Simulation summary

| Compound | Space group | System | Functional | Net magnetic moment [μB/atom] | experiment |
|---|---|---|---|---|---|
| Mn3PtAu2Sb3 | P3m1 | on the lattice of Mn3PtNi2Sb3 | DFT-LDA | 1.41 | - |
| orthorhombic PdNi3 | #65 | - | PW91 | 0.58 | Ni0.75Pd0.25 (alloy, Fm-3m): saturation moment per atom = 0.59 μB |